Simulation summary

Task: estimate the PBE result for ordered Zr$_{0.5}$Ti$_{0.5}$N in P4/mmm (+1.5% biaxial strain in the (100) plane).
Answer: V/N 11.2 A^3/atom

Task: estimate the PBEsol result for Pb$_{3}$SnTi$_{2}$O$_{9}$ in Cmmm.
Answer: V/N 12.6 A^3/atom

Task: estimate the PBE result for HfCo$_{3}$C$_{4}$ in P6$_{3}$/m.
Answer: V/N 9.8 A^3/atom

Q: What does SevenNet-l3i5 (machine-learned potential) give for TaMo in Cmmm?
A: The V/N is 17.0 A^3/atom.

Q: What does PET-MAD-S 1.6+D3(BJ) (machine-learned potential) give for zinc-blende CuCl in F-43m?
A: The V/N is 18.8 A^3/atom.
When it is measured, the volume is 19.90 Å³/atom (diffraction).

Q: What does rev-vdW-DF2 give for SI$_{2}$ in P4$_{2}$/mnm?
A: The V/N is 37.0 A^3/atom.

Q: What does PET-OMat-S (machine-learned potential) give for NiCrO$_{3}$ in R3 (remark: doubtful)?
A: The V/N is 9.9 A^3/atom.

Task: estimate the WC result for 4H-SiC in P6$_{3}$mc (+1.2% biaxial strain in the (0001) plane).
Answer: V/N 10.6 A^3/atom
Experiment gives unstrained SiC (R3m) a volume of 10.33 Å³/atom (diffraction).

Q: What does PET-OMat-S+D3(BJ) (machine-learned potential) give for HfSSe in P-3m1?
A: The V/N is 22.9 A^3/atom.

Task: estimate the GFN1-xTB (tight binding) result for Mo3ReS8 in #25 (-1.6% biaxial strain in the (010) plane) (remark: doubtful: it relaxed to a cell whose proportions differ from the given one's by over 8%).
Answer: V/N 17.3 A^3/atom

Q: What does rev-vdW-DF2 give for GeI$_{4}$ in P-43m?
A: The V/N is 43.1 A^3/atom.
In the lab, GeI4 (Pa-3) shows a volume of 42.02 Å³/atom (diffraction).

Q: What does PET-MAD-S 1.6 (machine-learned potential) give for hexagonal Sc2TaAsN4 in P-6m2?
A: The V/N is 11.1 A^3/atom.